Simulation summary

r2SCAN+U predicts that CaYNbVO6 (Pc) has a heat of formation of -3.25 eV atom⁻¹.
HSE06 predicts that Ca2MgSiTe (P4/nmm) has a total magnetic moment per atom of 0.00 Bohr magnetons per atom.
r2SCAN gives Ni3Be5 (No. 229) a heat of formation of -0.34 eV atom⁻¹.
HSE06 gives MgZnAsI (No. 166) a theoretical energy gap of 1.56 eV.
r2SCAN gives Y2Cu3Zn14 (No. 166) a total magnetic moment per atom of 0.00 Bohr magnetons per atom.
r2SCAN predicts that the ZrNi2BeBC (110) surface (No. 107) (without spin polarization) has a vacuum work function of 3.99 eV.
Boltzmann equation in the hybrid HSE06, with Ge's mass set to 47.9 predicts that TiGe2O6 (No. 136) (temperature: 300, grain: 20, mass of: Ge, mass: 47.9) has a HSE06 Boltzmann-transport mean phonon thermal conductivity at 300 K with mass substitution on one element of 19.43 W m-1 K-1, a maximum directional κ_lat at T = 300 K from the phonon BTE with HSE06 force constants and an artificial mass for one element of 23.73 W m-1 K-1, a lattice thermal conductivity along the least conductive direction at 300 K (BTE, HSE06, atomic mass of one element changed) of 17.28 W m-1 K-1, a κph along the most conductive direction divided by κph along the least conductive at 300 K (Peierls–Boltzmann equation, HSE06, one element's mass artificially changed) of 1.37, an isotopically pure κ_lat at 300 K (orientational average, phonon BTE, HSE06, mass substitution on one element) of 19.87 W m-1 K-1 and a phonon ⟨Γ/ω⟩ at 300 K (HSE06, BTE, modified mass for one element) of 1.57 %.
r2SCAN gives the Pd5Al3 (201) surface (No. 55) a vacuum work function of 4.80 eV.
HSE06 predicts that BaB2N2F2 (P-3) has a theoretical Eg^dir of 6.05 eV and a theoretical band gap including spin-orbit coupling of 5.72 eV.
r2SCAN+rVV10 predicts that RaTe (Fm-3m) has a heat of formation of -1.99 eV atom⁻¹.
HSE06 gives Sn5P12S5 (No. 4) a theoretical Eg^dir of 0.83 eV.
r2SCAN gives K2LiVO4 (No. 61) a heat of formation of -2.40 eV atom⁻¹.
r2SCAN+U gives MnPtO4 (No. 18) a total magnetic moment per atom of 0.00 Bohr magnetons per atom.
r2SCAN predicts that tetragonal CsN3 (I4/mcm) has a mean atomic volume of 21.8 A^3/atom.
PBEsol gives the delta-tungsten carbide (10-10) surface a surface formation energy of 4.01 J/m². In experiments on WC (P-6m2), the mean surface energy is 2.8 J/m².
G0W0 from r2SCAN gives cadmium(II) sulfide (No. 129) a G0W0 electron lifetime at 15 eV above the CBM of 0.63 fs.
r2SCAN gives Na2LiBe2F7 (P-421m) a mean atomic volume of 11.3 A^3/atom. Experimentally, Na2LiBe2F7 (P-421m) has a volume of 11.63 Å³/atom (diffraction).
r2SCAN gives the K3GaO3 (10-12) surface (No. 176) a surface formation energy of 0.32 J/m².
r2SCAN gives Sc3FeC4 (No. 71) a mean atomic volume of 11.2 A^3/atom. Experiment gives it a volume of 11.16 Å³/atom (293 K, diffraction).
r2SCAN predicts that Rh2B (Pnnm) has a heat of formation of -0.30 eV atom⁻¹.
r2SCAN+rVV10 predicts that ThRhSn (No. 189) has a mean atomic volume of 22.3 A^3/atom.
r2SCAN predicts that GeSi2O6 (No. 5) has a ρ_calc of 3.21 g/cc, a formation energy ΔEcp relative to the most competing phases of 23 meV atom⁻¹ and an atomization energy per atom of 5.96 eV atom⁻¹.
r2SCAN+rVV10 gives RaAs2O6 (C2) a shear elastic modulus of 30 GPa and an E-modulus of 76 GPa.
r2SCAN predicts that Sr2Zr7O16 (R-3) has a mean atomic volume of 12.8 A^3/atom.
r2SCAN gives ThSi2-type uranium disilicide (remark: the magnetic order is undecided) a max. atomic moment of 2.15 μ_B, a μ_0M_s of 0.00 T, an absolute value of the spin polarization at EF of 0.00 % and an energy change from FM to the most stable non-FM ordering of -2 meV per magnetic atom.
Boltzmann equation in the hybrid HSE06 predicts that CuIn2PSe2 (No. 119) (temperature: 300) has a HSE06-BTE ⟨κl⟩ at 300 K of 7.92 W m-1 K-1, a phonon thermal conductivity κph in the direction where it is lowest, from the Boltzmann equation with HSE06 at 300 K of 6.21 W m-1 K-1, an anisotropy factor κ_lat(max)/κ_lat(min) at T = 300 K from the BTE with the HSE06 hybrid functional of 1.41, a mean relative phonon linewidth at 300 K (HSE06) of 2.5 % and a HSE06 BTE fraction of phonon thermal conductivity arising from intermode tunneling at 300 K of 1.03 %.
r2SCAN predicts that Tl4O3 (No. 11) has a heat of formation of -0.73 eV atom⁻¹.
phonons at Γ and the response to a field (r2SCAN) predicts that CuGe2P3 (Cc) (temperature: 600, bands: hse06, carriers: electrons, doping: 19) has a relative permittivity εr (static, AMSET input) of 17.2 and an effective polar-mode energy Epo of 36 meV.
PBEsol gives Ti3Co3BeB2 (No. 189) a shear elastic modulus of 155 GPa and an E-modulus of 380 GPa.
r2SCAN gives Al2B3 (No. 166) a ρ_calc of 3.09 g/cc, a formation energy ΔEcp relative to the most competing phases of 40 meV atom⁻¹, an atomization energy per atom of 5.16 eV atom⁻¹ and an electronic density of states at the Fermi level N(EF) of 0.16 per eV per atom.
r2SCAN gives the (104) surface of YNi2Si2 (I4/mmm) (no spin) a surface formation energy of 1.72 J/m².
r2SCAN+U predicts that O3-lithium chromium oxide has a ρ_calc of 4.33 g/cc and a formation energy ΔEcp relative to the most competing phases of -139 meV atom⁻¹.